Simulation summary

r2SCAN meta-GGA run on YPd2Si2 (I4/mmm) finished: a-axis lattice constant = 4.131 Å, cell parameter along the c axis = 9.941 Å; vs expt.: a = 4.128, c = 9.857 Å (powder, X-ray diffraction)
rev-vdW-DF2 run on rocksalt CdO finished: N(E) within ~0.4 eV of EF = 0.305 states/eV per atom
r2SCAN meta-GGA run on Pb4SnSSe4 (C2/m) finished: closest atom–atom distance = 3.007 Å
HSE06 hybrid DFT run on CrTa₃ (P4/mmm, No. 123), neutral antisite Ta on the Cr sublattice (TaCr), 32-atom host supercell, Cr-rich regime (remark: doubtful: it includes the strain energy of another functional's geometry) finished: ΔEf = -0.60 eV
DFT-LDA run on beta-ZrSi (Cmcm), Pb substituting for Si, 1 in 12 finished: N(E) within ~0.4 eV of EF = 0.370 states/eV per atom
r2SCAN meta-GGA run on Mg2Pd3Sn3 (P63/mcm) finished: a-axis lattice constant = 7.938 Å, cell parameter along the c axis = 5.758 Å
r2SCAN+D3(BJ) run on Ca₃N₃V (Cmcm, No. 63), (0 0 1)-oriented surface, film thickness 12.5 Å finished: surface formation energy = 1.18 J m⁻²
DFT (PBEsol) run on L12 Fe₃Ni, (1 1 1)-oriented surface, film thickness 4.0 Å finished: surface formation energy = 2.52 J m⁻²
HSE06 hybrid DFT run on CuMnNi₂ (I4/mmm, No. 139), (1 0 0)-oriented surface, film thickness 7.2 Å (remark: doubtful: it includes the strain energy of another functional's geometry) finished: surface formation energy = 1.58 J m⁻²
PET-MAD-S 1.6 (machine-learned potential) run on MgZnIn2Si2N6 (P1) finished: bulk modulus K = 168 GPa
mBEEF run on CNP₂Ti₄ (P3̄m1, No. 164), S atom occupying a P lattice site (SP), substitution level 1/8 finished: N(E) within ~0.4 eV of EF = 0.370 states/eV per atom
DFT (PBEsol) run on 1T-PdSe2 (P-3m1), Ni substituting for Pd, 1 in 9 (remark: doubtful: it includes the strain energy of another functional's geometry) finished: substitution energy = 0.11 eV
rVV10 run on Cd2SeTe (Pmm2), neutral Cd vacancy (site 1 of 6), 24-atom cell (remark: doubtful) finished: total spin moment per cell = 0.323 μB, maximum site-projected spin moment = 0.041 μB
r2SCAN meta-GGA run on B1 HfN, Mn atom occupying a Hf lattice site (MnHf), Mn doping level: 6.25% (remark: doubtful: the run may have ended in a false, metastable or unconverged electronic or spin state) finished: N(E) within ~0.4 eV of EF = 0.314 states/eV per atom, total spin moment per cell = 0.005 μB, maximum site-projected spin moment = 0.003 μB
MACE-MPA-0 (machine-learned potential) run on Hf6CuTe2 (P-62m), (10-10) surface, 19.5 Å film finished: surface formation energy = 0.99 J m⁻²
DFT-LDA run on HfZr2TiS8 (Cm), neutral S vacancy (site 6 of 8), 24-atom cell, from the pure elements (remark: doubtful: it includes the strain energy of another functional's geometry) finished: ΔEf = 4.29 eV
DFT (PBEsol) run on As₂HfTi₂Zr (Cmcm, No. 63) finished: N(E) within ~0.4 eV of EF = 0.581 states/eV per atom, Voigt–Reuss–Hill shear modulus = 76.67 GPa, Young's modulus E in the Hill approximation = 196.8 GPa, polycrystalline Poisson's ratio ν (Hill average) = 0.284, polycrystalline P-wave velocity = 5.503 km/s, polycrystalline shear wave velocity = 3.024 km/s
DFT (PBEsol) run on CrFeNi₆ (P4/mmm, No. 123), Pt atom occupying a Ni lattice site (PtNi) (next to 2 Cr, 2 Fe and 8 Ni), substitution level 1/24 finished: substitution energy = -0.26 eV
DFT (PBEsol) run on MnNaO₆Si₂ clinopyroxene, neutral O-site vacancy (VO) (site 1 of 3), 40-atom supercell, referenced to the pure elements finished: ΔEf = 5.09 eV
MS-PBEl run on I₂O₂Sr₂Zn, Cl atom occupying an O lattice site (ClO) in a sheet, substitution level 1/8 (remark: doubtful) finished: vacuum work function = 3.07 eV
HSE06 hybrid DFT run on Zn6S5Se (Cm), Br substituting for S (site 3 of 5), 1 in 15 finished: calculated widest gap in the density of states around EF = 2.294 eV, calculated E_LUMO − E_HOMO = 0.000 eV
HSE06 hybrid DFT run on Cu₂Pt₂Y (I4/mmm, No. 139), (1 0 0)-oriented surface, film thickness 7.5 Å finished: calculated band gap Eg = 0.00 eV
HSE06 hybrid DFT run on MgZrTa2O8 (P2), P substituting for O (site 2 of 4), 1 in 16 finished: a-axis lattice constant = 4.844 Å, b lattice parameter = 5.820 Å, cell parameter along the c axis = 5.182 Å, avg. dopant–NN distance (3 neighbors) = 2.473 Å, relative change in volume per atom = 4.773 %
r2SCAN meta-GGA run on AuC₂SV₄ (P6̄m2, No. 187), Ni atom occupying a vanadium lattice site (Ni_V) (site 2 of 2), substitution level 1/16 finished: N(E) within ~0.4 eV of EF = 0.649 states/eV per atom
HISS run on La₂Sc (R32, No. 155), Sr atom occupying a La lattice site (SrLa) (next to 6 La and 6 Sc), substitution level 1/16 finished: N(E) within ~0.4 eV of EF = 1.248 states/eV per atom
r2SCAN+D3(BJ) run on USb2O6 (C2/m), sheet, 2 layers finished: ionisation energy = 6.18 eV
HSEsol run on Ba₂CdSb₂ (Cmc2₁, No. 36) finished: calculated Eg (direct) = 0.967 eV
DFT (PBEsol) run on C₇Hf₂Ta₅ (R3̄m, No. 166) finished: E_f = -0.80 eV per atom
r2SCAN+SOC run on TiTaSb (I4/mmm), (100) surface, 6.0 Å film finished: surface formation energy = 1.78 J m⁻²
r2SCAN meta-GGA run on Ba3Zr2TiO9 (P-3m1), Gd substituting for Ba (site 2 of 2), 1 in 9 finished: calculated widest gap in the density of states around EF = 3.171 eV, calculated E_LUMO − E_HOMO = 0.000 eV
HSE06+D3 run on SSb₂Se₂ (R3m, No. 160) finished: a-axis lattice constant = 3.959 Å, cell parameter along the c axis = 28.91 Å, mass density = 5.503 g/cm³, average nearest-neighbour interatomic distance = 2.762 Å, average interlayer spacing = 9.637 Å
r2SCAN meta-GGA run on NiPt3Ag2Cu2Al8 (Fmm2) finished: E_f = -0.42 eV per atom